Computed values

* ZnSn<sub>2</sub>MgO<sub>4</sub> (No. 6): MACE-MPA-0 (machine-learned potential) lowest zone-center optical phonon frequency (negative if imaginary) 39.66 cm^-1
* SrMg (Pm-3m): SevenNet-l3i5 (machine-learned potential) bulk modulus B 22 GPa
* beta-ZrNCl, (0001) biaxial strain, ε = -3%: PET-OMat-S+D3(BJ) (machine-learned potential) V/N 16.5 Å3/atom; vs lab value: unstrained ZrNCl (R-3m): volume = 17.29 Å³/atom (diffraction)
* Ga<sub>2</sub>NP (No. 187): LDA (remark: doubtful: it relaxed to a cell whose proportions differ from the given one's by over 8%) density of states within about 0.2 eV of the Fermi energy 0.057 states/eV per atom
* MgO (No. 225): GW (G0W0 from LDA) calculated band gap 7.51 eV; vs lab value: band gap = 7.77 eV (reflectance)
* Rh<sub>2</sub>VO<sub>6</sub> (No. 136): PBE+U largest local magnetic moment (spin contribution) 1.100 μB
* Ga<sub>2</sub>InB<sub>3</sub>N<sub>6</sub> (No. 156), pressure: 4.5 GPa: LDA hole conductivity effective mass (directional harmonic mean) 1.038 mₑ
* ZrO<sub>2</sub> (No. 62): PBE calculated density 4.615 g cm⁻³, mean nearest-neighbour distance 2.097 Å, lattice parameter a 10.22 Å, lattice parameter b 3.286 Å, c 5.279 Å, average nearest-neighbor distance at the 6-coordinate Zr site 2.119 Å; vs lab value: ZrO2 (phase not stated): density = 5.76 g/cm³
* ZrHfSiGeTe<sub>8</sub>, isolated sheet, uniaxial ε = -1% along the shortest lattice translation: HSE06@PBE CBM depth below vacuum 3.62 eV
* ZrSrO<sub>3</sub> (No. 38), pressure: 1.5 GPa: PBE calculated band gap 3.43 eV
* ZnCl2, sheet, -2% biaxial strain in its plane: PET-MAD-S 1.6 (machine-learned potential) lowest zone-center optical phonon frequency (negative if imaginary) 122.7 cm^-1
* MoTiGe<sub>4</sub> (No. 13): r²SCAN+rVV10 density of states within about 0.4 eV of the Fermi energy 0.440 states/eV per atom
* ordered Mg<sub>0.5</sub>Cd<sub>0.5</sub>S (No. 156), uniaxial strain ε = +0.5% along [1-100]: PBE static dielectric constant 8.1
* GaAlP2 (P3m1), at 4 GPa: r2SCAN volumetric change -4.034 %
* γ-LiBO<sub>2</sub>: MACE-MPA-0 (machine-learned potential) V/N 7.4 Å3/atom; vs lab value: LiBO2 (P21/c): volume = 9.26 Å³/atom (diffraction)
* AgNb (No. 187): PBEsol V/N 17.0 Å3/atom